Calculated properties

Calculations on NaSi3BO8 (P-1) with BLYP yield a mean atomic volume of 12.0 Å^3/atom. In experiments on it, the volume is 11.33 Å³/atom (diffraction). Calculations on Ca4LaO10B3 (Cm) with optB88-vdW yield a mean atomic volume of 12.9 Å^3/atom. Experimentally, it has a volume of 13.01 Å³/atom (diffraction). With HSEsol, we obtain for BiAgP2S6 (P-1) a mean atomic volume of 22.1 Å^3/atom. Measurements on it find a volume of 21.67 Å³/atom (293 K, diffraction). With PBEsol, at 300 K with vibrations, on the crystal relaxed again in that, we obtain for AlCr2C MAX phase a mean atomic volume of 10.9 Å^3/atom. Calculations on Ca4Al6WO16 (I-43m) with PBE0 yield a mean atomic volume of 15.2 Å^3/atom. Experiment gives Ca4Al6WO16 (I-43m) a volume of 14.85 Å³/atom (diffraction). With r2SCANh, we obtain for VKO3 (Pbcm) a mean atomic volume of 15.6 Å^3/atom. Experimentally, it has a volume of 15.87 Å³/atom (diffraction). With vdW-DF3-opt2, we obtain for V6BaO11 (P6_3/mmc) a mean atomic volume of 10.4 Å^3/atom. With AM05, we obtain for B20 RuGe (P213) a mean atomic volume of 14.0 Å^3/atom. With r2SCAN+rVV10, we obtain for antifluorite K2S a mean atomic volume of 33.2 Å^3/atom. When it is measured, the volume is 33.65 Å³/atom (diffraction). With r2SCAN+rVV10, we obtain for Hg3Cs2S4 (Ibam) a mean atomic volume of 29.0 Å^3/atom. In the lab, it shows a volume of 29.19 Å³/atom (293 K, diffraction). Calculations on PdCoO2 delafossite with PBE0 yield a mean atomic volume of 10.2 Å^3/atom. Calculations on Cs3As (P6_3cm) with MS2 yield a mean atomic volume of 47.3 Å^3/atom. When it is measured, the volume is 46.77 Å³/atom (293 K, diffraction). With LAK, we obtain for heazlewoodite (Ni3S2) a mean atomic volume of 14.0 Å^3/atom. Experiment gives it a volume of 13.60 Å³/atom (diffraction). With r²SCAN, we obtain for CsCl-type MgLa a mean atomic volume of 31.5 Å^3/atom. As measured, it has a volume of 31.29 Å³/atom (diffraction). With r2SCAN+D3, we obtain for NbNi3 (Pmmn) a mean atomic volume of 11.9 Å^3/atom. Experimentally, it has a volume of 12.32 Å³/atom (diffraction). Calculations on Nb2K3AsSe11 (Cc) with PBE+D3 yield a mean atomic volume of 26.8 Å^3/atom. In experiments on it, the volume is 27.76 Å³/atom (diffraction). With r2SCANh, we obtain for beta-NaFeO2-type InLiS2 a mean atomic volume of 22.8 Å^3/atom. Experimentally, it has a volume of 22.43 Å³/atom (diffraction). Calculations on Rh3Th7 (P6_3mc) with SCAN yield a mean atomic volume of 26.6 Å^3/atom. Experiment gives it a volume of 27.40 Å³/atom (diffraction). Calculations on Nb4Ba5O15 (P-3m1) with LAK yield a mean atomic volume of 14.8 Å^3/atom. When it is measured, the volume is 14.28 Å³/atom (298 K, diffraction). Calculations on AlMnCu2 Heusler alloy with PET-OMat (a learned potential that was trained on PBE), at its own relaxed structure and not DFT's yield a mean atomic volume of 13.0 Å^3/atom. As measured, it has a volume of 13.17 Å³/atom (diffraction). Calculations on MgCu2-type Ni2Sc with rev-vdW-DF2 yield a mean atomic volume of 13.5 Å^3/atom. When it is measured, the volume is 13.84 Å³/atom (diffraction). Calculations on PdAg2O2 (Immm) with r²SCAN yield a mean atomic volume of 13.6 Å^3/atom. When it is measured, the volume is 13.56 Å³/atom (diffraction). Calculations on Pb3Bi(PO4)3 (Cc) with RPBE yield a mean atomic volume of 16.4 Å^3/atom. With HSE06, we obtain for AgTlTe2 (I-4m2) a mean atomic volume of 29.0 Å^3/atom. In the lab, AgTlTe2 (I-4m2) shows a volume of 29.23 Å³/atom (diffraction). Calculations on alpha-Sn2Pd with r2SCAN+D4 yield a mean atomic volume of 21.6 Å^3/atom. Experiment gives it a volume of 21.37 Å³/atom (diffraction). With vdW-DF2, we obtain for InBr (Cmcm) a mean atomic volume of 38.3 Å^3/atom. In experiments on InBr (Cmcm), the volume is 32.67 Å³/atom (diffraction). With HSE06, we obtain for B20 AlPt a mean atomic volume of 14.5 Å^3/atom. With PBE0, we obtain for KAsSe2 (Cc) a mean atomic volume of 33.5 Å^3/atom. In experiments on KAsSe2 (P1), the volume is 30.79 Å³/atom (diffraction). With revTPSS, we obtain for AuI (P4_2/ncm) a mean atomic volume of 33.3 Å^3/atom. As measured, it has a volume of 32.48 Å³/atom (diffraction). Calculations on columbite Nb2CaO6 with RPBE yield a mean atomic volume of 13.5 Å^3/atom. As measured, it has a volume of 12.41 Å³/atom (diffraction). Calculations on CeTe3 (Cmcm) with rVV10 yield a mean atomic volume of 32.8 Å^3/atom. Experimentally, CeTe3 (Ama2) has a volume of 31.13 Å³/atom (diffraction). With revPBE+D3, we obtain for CdNa2Ge2Se6 (Cc) a mean atomic volume of 26.2 Å^3/atom. When it is measured, the volume is 27.11 Å³/atom (296 K, diffraction).